Calculated properties

crystal & space group & case & theory & remark & result & expt. \\
\hline
Cs2AlInC4O12 & P-1 & - & r2SCAN meta-GGA & - & volume 14 Å³ per atom & - \\
AuSbSn4 & R-3m, no. 166 & - & HSE06 hybrid DFT & - & calculated band gap 0.0 eV & - \\
ReS4Sn & C2/m, no. 12 & - & r2SCAN-L & - & net magnetic moment 0.4 μB per atom & - \\
AlGaN4Sc2 & I-4, no. 82 & -1.5% uniaxial strain along [110] & DFT (PBEsol) & - & volume 12 Å³ per atom & - \\
GaTaW2 & Ama2, no. 40 & on the lattice of TaW2Sn & vdW-DF-cx & - & density of states within about 0.2 eV of the Fermi level 0.456 states/eV per atom & - \\
Cu2HgGeS4 & Pmn21 & at 12 GPa & DFT (PBEsol) & - & volume 17 Å³ per atom & Cu2HgGeS4 (I-42m) at ambient pressure: volume 19.84 Å³/atom (diffraction) \\
Rh4CuZnGa2 & I4mm & - & r2SCAN meta-GGA & - & calculated band gap 0.0 eV & - \\
CdIn2O6Si & R3, no. 146 & +4.5% uniaxial strain along [0001], other dimensions held & rMS-RPBEl & - & calculated smallest direct gap 1.358 eV & - \\
CrAlF6 & P4/mmm & P4/mmm order with 33% unlike pairs & LDA+U & doubtful: it includes the strain energy of another functional's geometry & energy relative to the Fm-3m order 18.05 meV/atom & - \\
Cl6CuNiRb2 & P-3m1, no. 164 & +2% biaxial strain in the (0001) plane & r2SCAN meta-GGA & - & largest spin moment on one atom 1.579 μB; energy relative to the unstrained cell 2.388 meV/atom; mean in-plane stress, positive in tension 0.826 GPa & - \\
As3B5PSb & R3m, no. 160 & +1% biaxial strain in the (0001) plane & r2SCAN+D3(BJ) & - & calculated band gap 0.7 eV & - \\
Rh5Ni2 & I4/mmm & at 2 GPa & optPBE-vdW & - & density of states within about 0.2 eV of the Fermi level 1.573 states/eV per atom; largest spin moment on one atom 0.006 μB & - \\
Bi2Sb6Sn3 & R3m, no. 160 & at 2 GPa & DFT-LDA & - & density of states within about 0.4 eV of the Fermi level 0.390 states/eV per atom & - \\
Br2Cl4STl2 & I4/mmm, no. 139 & - & DFT-LDA & - & elastic constant C33 53.24 GPa; elastic constant C44 21.29 GPa; Poisson's ratio (Hill average) 0.312; longitudinal speed of sound in a polycrystal 3.192 km/s; transverse speed of sound in a polycrystal 1.668 km/s; elastic Debye temperature 193.4 K & - \\
C6Hf2Si3W & P3m1, no. 156 & - & DFT (PBEsol) & - & volume 12 Å³ per atom & - \\
FeNiPdV & P2/m, no. 10 & - & SevenNet-0 (machine-learned potential) & - & shear modulus (Hill average) 34.79 GPa; Young's modulus (Hill average) 97.91 GPa; Poisson's ratio (Hill average) 0.407; longitudinal speed of sound in a polycrystal 5.009 km/s; transverse speed of sound in a polycrystal 1.981 km/s; elastic Debye temperature 286.2 K & - \\